First-principles data

Q: What does PBE give for the (100) surface of BaSrHfZrO6 (I-4) (5.9 Å film)?
A: The electron affinity (EA) is 1.43 eV.

Task: estimate the PBE result for a (001)-oriented film of MgAg2 (about 10 Å thick ({0001} on the underlying hexagonal axes), with Al for the outermost Ag).
Answer: E_vac − E_F 4.21 eV

Task: estimate the PET-OMat-S (machine-learned potential) result for MgZnGeSiN4 (P1).
Answer: bulk elastic modulus 166 GPa

Q: What does PBEsol give for a (100)-oriented film of HfO2 (about 9 Å thick, with Zr for the outermost Hf)?
A: The electron affinity (EA) is 1.96 eV.

Task: estimate the HSE06 result for a neutral Zn vacancy (site 4 of 4) in Zn4S3Se (P3m1) (32-atom cell) (remark: doubtful: the moment doesn't fit the electron count, so bands are partly filled on this k-mesh).
Answer: calculated largest energy gap near the Fermi level 2.889 eV, calculated highest occupied to lowest unoccupied eigenvalue gap 0.000 eV, total magnetization of the cell 1 Bohr magnetons and highest spin magnetic moment among all atomic sites 0.248 Bohr magnetons

Q: What does PBEsol give for a neutral Ru monovacancy (site 1 of 5) in Ta6NbRu5Cu2 (Pm) (28-atom cell)?
A: The density of states within about 0.4 eV of the Fermi energy is 0.651 states/eV per atom.

Task: estimate the PBE result for Al5As2PSb2 (C2).
Answer: formation energy per atom -0.36 eV per atom

Task: estimate the LDA result for a sheet of WMo3O12 (Amm2) (1 layer) (remark: doubtful).
Answer: E_vac − E_F 8.16 eV

Q: What does PBE give for MgCd2ZnTe4 (I-4)?
A: The volume per atom is 33.7 Å³/atom.

Task: estimate the SevenNet-l3i5 (machine-learned potential) result for a neutral N monovacancy (site 1 of 4) in YInSc4N6 (Cmmm) (24-atom cell, from the pure elements).
Answer: formation energy 1.80 eV

Task: estimate the HSE06@PBE result for a 2D sheet of ordered Mg0.5Zn0.5I2 (P2/m) (1 layer).
Answer: calculated E_g^dir 3.277 eV

Q: What does HSE06@PBE give for the (110) surface of LiI (Fm-3m) (4.2 Å film)?
A: The calculated E_g^dir is 4.660 eV.
As measured, bulk LiI (rock salt, Fm-3m) has a band gap of 6.1 eV (mostly low-temperature values).

Q: What does r2SCAN give for a neutral Ge monovacancy (site 1 of 2) in ordered Ge0.375Si0.625 (Amm2) (32-atom cell)?
A: The average outward movement of the atoms coordinating the defect site is -0.226 Å and the maximum change in position of a host atom is 0.263 Å.

Task: estimate the WC result for HfNbGe4 (F222).
Answer: density of states within about 0.4 eV of the Fermi energy 0.302 states/eV per atom

Q: What does PBE+D3(BJ) give for a 2D sheet of As2Se3?
A: The electron affinity (EA) is 3.39 eV.

Q: What does PBEsol give for a neutral O monovacancy (next to 2 Ru and 1 W) in WRuO4 (P-42_1m) (24-atom cell)?
A: The density of states within about 0.4 eV of the Fermi energy is 0.305 states/eV per atom.

Q: What does PBE give for the (11-20) face of CuPt-ordered InAs0.5Sb0.5 (6.8 Å film)?
A: The electron affinity (EA) is 4.35 eV.

Q: What does r2SCAN give for Ta substituting for Zr in cubic BaZrO3 (Pm-3m) (12.5% Ta)?
A: The a is 4.193 Å, the mean distance between the dopant and its 6 nearest neighbours is 2.025 Å and the volumetric strain based on volume per atom is -0.945 %.

Task: estimate the PBE result for the (11-20) surface of CaEu (P-6m2) (11.7 Å film).
Answer: highest spin magnetic moment among all atomic sites 7.132 Bohr magnetons

Task: estimate the LDA result for ordered W0.5Mo0.5Te2 (Pmmn) (remark: doubtful).
Answer: electron effective mass m* 0.47 m₀

Q: What does r2SCAN give for neutral antisite Th on the Ti sublattice in ThTi2O6 (C2/c) (36-atom cell)?
A: The average outward movement of the atoms coordinating the defect site is 0.208 Å and the maximum change in position of a host atom is 0.541 Å.

Task: estimate the MS2 result for the (1 0 0) face of LaRhGe3 (I4mm) (8.8 Å film).
Answer: E_vac − E_F 4.11 eV

Q: What does PBE+D3(BJ) give for rhombohedral LaAlO3?
A: The calculated E_g^dir is 4.097 eV.
Measurements on it find a band gap of 5.6 eV (single crystal, optical measurement).

Q: What does r2SCAN give for a neutral O monovacancy (site 2 of 3) in ordered Hf0.25Ti0.75O2 (C222) (36-atom cell)?
A: The average outward movement of the atoms coordinating the defect site is 0.035 Å and the maximum change in position of a host atom is 0.101 Å.